r²SCAN run on PdPt (R-3m) finished: volume = 15.1 A^3/atom
r²SCAN run on AlN (P42/mnm), +1.5% uniaxial strain along [110] finished: volume = 10.9 A^3/atom; vs expt.: unstrained AlN (P63mc): volume 10.43 Å³/atom (diffraction)
r²SCAN run on DyAg3Ga2 (P6/mmm) finished: volume = 19.6 A^3/atom
Hartree-Fock run on Cs2Sn2Br5Cl (Pmc21) finished: volume = 44.0 A^3/atom
SCAN+rVV10 run on cesium hexafluoroaurate(V) (R-3m), +0.5% (0001) biaxial strain finished: volume = 17.5 A^3/atom
rVV10 run on Tl3Ga3SeS2Te3 (P1) finished: volume = 30.2 A^3/atom
r²SCAN run on Zr2TaNbO8F2 (P2), +1.5% biaxial strain in the (001) plane finished: volume = 13.5 A^3/atom
HSE12 run on AuCu (P2_13) finished: volume = 15.2 A^3/atom; vs expt.: AuCu (P4/mmm): volume 14.39 Å³/atom (diffraction)
r2SCAN+D3(BJ) run on ScInS3 (Cmc2_1) finished: volume = 23.2 A^3/atom
PET-OMAD-S (machine-learned potential) run on AlGa3P3As (Pm) finished: volume = 20.8 A^3/atom
PET-OMat-S (machine-learned potential) run on CuAl3 (P-3m1) finished: volume = 15.0 A^3/atom
SG4 run on Zr2Zn3In (Pmm2) finished: volume = 17.9 A^3/atom
GGA-PBEsol run on ordered Sc0.2In0.6Al0.2N (R3m), uniaxial strain ∥ [1-100]: +1% finished: volume = 14.3 A^3/atom
PBE0 run on ordered Cs0.5Rb0.5CaP (P4mm) finished: volume = 34.0 A^3/atom
DFT-LDA run on ordered In0.5Ga0.5S0.25Te0.75 (P3m1), -1.5% (0001) biaxial strain finished: volume = 28.8 A^3/atom
HSE run on YCuSn (P63mc) finished: volume = 21.6 A^3/atom